Calculated properties

Within CHGNet 0.3.0 (machine-learned potential), 4H-Ge [P63/mmc] (biaxial ε∥ = +4.5%, (0001) plane) is found to have a volume of 24.2 Å³ per atom. Experimentally, unstrained Ge (Fd-3m) has a volume of 22.63 Å³/atom (298 K, diffraction). MoCrC2Te2 [P2/m] was studied in GGA-PBEsol, where its volume equals 16.2 Å³ per atom. SrFe2P4O14 [P-1] (↑↓↑↓ spin stacking of (001) planes) was studied in GGA-PBEsol, where its volume equals 12.3 Å³ per atom. In the lab, SrFe2P4O14 (P-1) shows a volume of 12.15 Å³/atom (298 K, diffraction). SnGe2SiO8 [Imm2] was studied in LDA, where its volume equals 9.5 Å³ per atom. HfMoN2 [P-3m1] (biaxial ε∥ = -1.6%, (11-20) plane) was studied in r²SCAN, where its volume equals 10.7 Å³ per atom. Within GGA-PBEsol, ordered Hf0.25Zr0.5Ti0.25O2 [I-42m] (ε_[110] = +1.5%, uniaxial) is found to have a volume of 10.8 Å³ per atom. Within GGA-PBEsol, double perovskite Cs2AgInF6 (ε_[001] = +3%, uniaxial) is found to have a volume of 18.5 Å³ per atom. Within Stillinger-Weber (force field), wurtzite CdTe [P63mc] (ε_[1-100] = +1.5%, uniaxial) is found to have a volume of 34.7 Å³ per atom. Experimentally, unstrained CdTe (F-43m) has a volume of 34.01 Å³/atom (diffraction). ordered Ba0.5Sr0.5ZrO3 [R3m] was studied in GGA-PBEsol, where its volume equals 14.4 Å³ per atom. In3Cu5O4 [C2] was studied in SevenNet-l3i5 (machine-learned potential), where its volume equals 16.2 Å³ per atom. Within GGA-PBE, YScIn2N4 [P1] is found to have a volume of 13.1 Å³ per atom. Within LDA, zinc-blende HgSe [F-43m] (-1.2% biaxial strain in the (111) plane) is found to have a volume of 27.8 Å³ per atom. Experimentally, unstrained HgSe (F-43m) has a volume of 28.07 Å³/atom (diffraction). IrNi3Sn4 [R3m] was studied in GGA-PBE, where its volume equals 17.5 Å³ per atom. AuFeOSe [Cmme] was studied in GGA-PBE, where its volume equals 16.9 Å³ per atom. TiSn3S5Se3 [P3m1] (ε_[1-100] = +2.4%, uniaxial) was studied in PET-OMAD-S+D3(BJ) (machine-learned potential), where its volume equals 21.5 Å³ per atom. Within PBE+U, MnPtO3 [R-3] is found to have a volume of 11.9 Å³ per atom. AgVO2F2 [P21/m] was studied in PBE+U, where its volume equals 14.0 Å³ per atom. Within GFN1-xTB (tight binding), Pb4SnSeTe4 [Imm2] (ε_[001] = +1.2%, uniaxial) is found to have a volume of 28.3 Å³ per atom. CuBiH4 [Cmmm] (at 4 GPa) was studied in LDA, where its volume equals 9.9 Å³ per atom. Within r²SCAN, Cd2HgF6 [P-3m1] (biaxial ε∥ = -3%, (0001) plane) is found to have a volume of 13.3 Å³ per atom. Within GGA-PBEsol, ordered Sn0.25Ge0.75 [C2/m] is found to have a volume of 25.7 Å³ per atom. Within GGA-PBE, MoCr2Si6 [C222] (-0.8% biaxial strain in the (001) plane) is found to have a volume of 12.4 Å³ per atom. B2 PdCu [Pm-3m] was studied in r²SCAN, where its volume equals 13.3 Å³ per atom. Experimentally, it has a volume of 13.34 Å³/atom (diffraction). Within GFN1-xTB (tight binding), gray tin (Sn) is found to have a volume of 34.4 Å³ per atom. When it is measured, the volume is 34.19 Å³/atom (diffraction). Within MACE-MPA-0 (machine-learned potential), CdSnSi2O7 [C2] (biaxial ε∥ = +0.75%, (001) plane) is found to have a volume of 12.5 Å³ per atom. Within SevenNet-0 (machine-learned potential), ordered SrHf0.5Ti0.5O3 [Pmm2] is found to have a volume of 13.4 Å³ per atom. Ga3As2Sb [Imm2] was studied in GGA-PBEsol, where its volume equals 24.5 Å³ per atom. Within LDA, NbN [Fm-3m] is found to have a volume of 10.3 Å³ per atom. Measurements on it find a volume of 10.47 Å³/atom (diffraction). Within PET-MAD-S 1.6 (machine-learned potential), Cd3SeTe2 [P3m1] is found to have a volume of 33.1 Å³ per atom. FeNi2 [Cmmm] (biaxial ε∥ = +1.5%, (100) plane) was studied in PET-OMat-S (machine-learned potential), where its volume equals 11.2 Å³ per atom. wurtzite AlN [P63mc] (biaxial ε∥ = -0.75%, (0001) plane) was studied in MEAM (force field), where its volume equals 10.4 Å³ per atom. In experiments on unstrained AlN (P63mc), the volume is 10.43 Å³/atom (diffraction). Within SevenNet-l3i5 (machine-learned potential), MgMnTe2 [Cm] (+0.75% uniaxial strain along [001]) is found to have a volume of 33.6 Å³ per atom.